Computed values

ADP (force field) predicts that hcp copper (under biaxial strain of -2.4% in the (11-20) plane) has a volume per atom of 11.5 A^3/atom. When unstrained Cu (Fm-3m) is measured, the volume is 11.81 Å³/atom (diffraction).
PBE gives AlTaO4 (aluminum orthotantalate) (I-4m2) (under biaxial strain of -2% in the (001) plane) a strain energy of 10.57 meV/atom and an average in-plane stress (σ_xx + σ_yy)/2 (tensile > 0) of -7.045 GPa.
PBEsol gives Mn2InB2 (Cmmm) (on the lattice of Mn2AlB2) a near-Fermi-level density of states (DOS, window half-width ≈ 0.2 eV) of 0.711 states/eV per atom.
Tersoff (force field) predicts that 4H-carborundum (+1.5% biaxial (0001) strain at constant perpendicular cell length) has a strain energy of 8.468 meV/atom and an average in-plane stress (σ_xx + σ_yy)/2 (tensile > 0) of 8.681 GPa.
r2SCAN predicts that Sr2ZrTiO6 (I4/m) has a calculated E_g^dir of 3.207 eV.
CHGNet 0.3.0 (machine-learned potential) gives Ca2AlAsO6 (Fm-3m) (at 6 GPa) a volume per atom of 10.3 A^3/atom.
PBEsol predicts that Co3Cu (P-6m2) has a near-Fermi-level density of states (DOS, window half-width ≈ 0.2 eV) of 0.991 states/eV per atom, an average electron speed at the Fermi level of 2.762 10⁵ m/s, a spin polarization ratio near the Fermi energy of -64.97 % and a max. atomic spin moment m_s of 1.604 Bohr magnetons.
LDA gives half-Heusler titanium nickel stannide (under biaxial strain of +2.25% in the (001) plane) a lowest optical phonon frequency at Γ (imaginary shown as negative) of 212.0 cm⁻¹.
PBE gives O9TeW2 (Cm) an electron effective mass of 0.55 m_e.
rev-vdW-DF2 gives Hf3SSe5 (R3) (+0.5% biaxial strain in the (0001) plane) a volume per atom of 24.6 A^3/atom.
PET-OMAD-S (machine-learned potential) predicts that AgCl6CsKSc (F-43m) has an enthalpy of formation of -1.80 eV atom⁻¹.
PBEsol gives LaMoO5Tl (P4/nmm) (at 3 GPa) a calculated band gap of 2.91 eV.
PET-OMat-S (machine-learned potential) gives InBi (indium monobismuthide) (P6_3/mmc) an enthalpy of formation of 0.08 eV atom⁻¹.
PET-OMat-S (machine-learned potential) predicts that F6MnPt (R-3) (remark: not the ground state) has a Hill-averaged shear modulus G_H of 19.05 GPa, a Young's modulus E in the Hill approximation of 44.27 GPa, a C11 of 41.29 GPa, a C12 of -3.45 GPa, a C13 of 22.23 GPa and a C33 of 60.49 GPa.
r2SCAN gives CaO6PbSn2 (Pmm2) a volume per atom of 13.5 A^3/atom.
r2SCAN gives RbKCl2 (P4/mmm) (+1% uniaxial strain along [100]) a strain energy of 0.187 meV/atom and a σ_uniaxial (tensile > 0) of 0.176 GPa.
r2SCAN gives hcp strontium (remark: without LO-TO splitting) a highest-frequency Γ mode without LO–TO splitting of 92 cm⁻¹.
r2SCAN gives NiRu (P4/mmm) (+4.5% shear deformation between [001] and [100]) an average nearest-neighbor distance ⟨d_NN⟩ of 2.534 Å, a shortest bond length from Ni to its first coordination sphere of 2.534 Å and a maximum first-shell bond length around nickel of 2.616 Å.
AM05 gives AsBa8Bi2P (Amm2) an enthalpy of formation of -0.86 eV atom⁻¹.
PBEsol gives AsGa5PSb3 (R3m) a calculated band gap of 0.00 eV.
PBE predicts that Hg2SSe (R-3m) has a compression modulus of 61 GPa.
r2SCAN predicts that niobium indium carbide MAX phase (P6_3/mmc) (+1.5% biaxial (11-20) strain at constant perpendicular cell length) has an average nearest-neighbor distance ⟨d_NN⟩ of 2.420 Å, a shortest bond length from In to its first coordination sphere of 3.089 Å and a maximum first-shell bond length around indium of 3.218 Å.
PBE gives CoFeMnPd (Pmmm) a net magnetic moment μ of 2.14 μB per atom.
MACE-MPA-0 (machine-learned potential) predicts that MnSiN2 (manganese silicon nitride) (Cm) has a volume per atom of 10.4 A^3/atom. Experiment gives MnSiN2 (Pna21) a volume of 10.89 Å³/atom (diffraction).